Ba2Mg2MnF10 [C2/m]; HSE06; magnitude of the largest Mn magnetic moment within atomic spheres: 4.20 μB
Li2CoCl4 [P2/m]; HSE06; magnitude of the largest Co magnetic moment within atomic spheres: 2.69 μB [experiment: Li2CoCl4 (Cmmm): ordered moment 2.1 μB (for Co, 1.5 K, zero-field neutron powder diffraction)]
VP2O7 [P21]; HSE06; magnitude of the largest V magnetic moment within atomic spheres: 0.81 μB
C12H18Co3N4O18 [P-1]; HSE06; magnitude of the largest Co magnetic moment within atomic spheres: 2.64 μB
Rb2NaCrI6 [C2/m]; HSE06; magnitude of the largest Cr magnetic moment within atomic spheres: 3.22 μB
RbNiCoCl6 [P312]; HSE06; magnitude of the largest Ni magnetic moment within atomic spheres: 1.69 μB
Li3Ni2CoO6 [C2/m]; HSE06; magnitude of the largest Ni magnetic moment within atomic spheres: 0.88 μB; magnitude of the largest O magnetic moment within atomic spheres: 0.12 μB
CsK2CrCl8 [P2/m]; HSE06; magnitude of the largest Cr magnetic moment within atomic spheres: 2.52 μB
Rb3CdNi2F9 [P-3m1]; HSE06; magnitude of the largest Ni magnetic moment within atomic spheres: 1.76 μB
RbNaCuF6 [Ima2]; HSE06; magnitude of the largest Cu magnetic moment within atomic spheres: 0.93 μB; magnitude of the largest F magnetic moment within atomic spheres: 0.30 μB
RbAgFe2Br8 [P-3]; HSE06; magnitude of the largest Fe magnetic moment within atomic spheres: 3.91 μB; magnitude of the largest Br magnetic moment within atomic spheres: 0.14 μB
NaAgMn2Br6 [R3]; HSE06; magnitude of the largest Mn magnetic moment within atomic spheres: 4.55 μB
Li4PbFeO6 [C2]; HSE06; magnitude of the largest Fe magnetic moment within atomic spheres: 3.33 μB
Cs2KCu2Br6 [C2/m]; HSE06; magnitude of the largest Cu magnetic moment within atomic spheres: 0.30 μB
C11H12CuMoN2O9P2 [P-1]; HSE06; magnitude of the largest Cu magnetic moment within atomic spheres: 0.75 μB
MgNiO2 [R-3m]; HSE06; magnitude of the largest Ni magnetic moment within atomic spheres: 1.71 μB; magnitude of the largest O magnetic moment within atomic spheres: 0.13 μB
TlMgTiCl6 [Cc]; HSE06; magnitude of the largest Ti magnetic moment within atomic spheres: 0.83 μB
Tl2VBr4Cl2 [C2/m]; HSE06; magnitude of the largest V magnetic moment within atomic spheres: 0.96 μB
Li6MnFe(CO3)2(PO4)2 [Pm]; HSE06; magnitude of the largest Mn magnetic moment within atomic spheres: 4.16 μB; magnitude of the largest Fe magnetic moment within atomic spheres: 3.44 μB
WSb3(PO4)6 [R3]; HSE06; magnitude of the largest Sb magnetic moment within atomic spheres: 0.17 μB
Ag3Fe2Br8 [C2/m]; HSE06; magnitude of the largest Fe magnetic moment within atomic spheres: 3.94 μB; magnitude of the largest Br magnetic moment within atomic spheres: 0.13 μB
Rb4La3CeO8 [R-3m]; HSE06; magnitude of the largest Ce magnetic moment within atomic spheres: 0.94 μB
W2O2(PO4)(P2O7) [P-1]; HSE06; magnitude of the largest W magnetic moment within atomic spheres: 0.33 μB
nickel niobate (NiNb2O6) [C2/m]; HSE06; magnitude of the largest Ni magnetic moment within atomic spheres: 1.71 μB
SrCo(PO4)2 [R-3]; HSE06; magnitude of the largest Co magnetic moment within atomic spheres: 0.97 μB
Rb2AgHg2Cl8 [C2/m]; HSE06; magnitude of the largest Ag magnetic moment within atomic spheres: 0.39 μB; magnitude of the largest Cl magnetic moment within atomic spheres: 0.12 μB
Ac2Cu2O5 [C2/m]; HSE06; magnitude of the largest Cu magnetic moment within atomic spheres: 0.63 μB
Li5FeSi2O8 [C2]; HSE06; magnitude of the largest Fe magnetic moment within atomic spheres: 3.84 μB; magnitude of the largest O magnetic moment within atomic spheres: 0.14 μB
La6NiTe5 [C2/m]; HSE06; magnitude of the largest Ni magnetic moment within atomic spheres: 0.39 μB
RbTl4Np3O12 [Im-3m]; HSE06; magnitude of the largest Np magnetic moment within atomic spheres: 0.86 μB
ordered MnI0.5Br1.5 [P-3m1]; HSE06; magnitude of the largest Mn magnetic moment within atomic spheres: 4.58 μB
Li3Y2TiS6 [C2/m]; HSE06; magnitude of the largest Ti magnetic moment within atomic spheres: 0.81 μB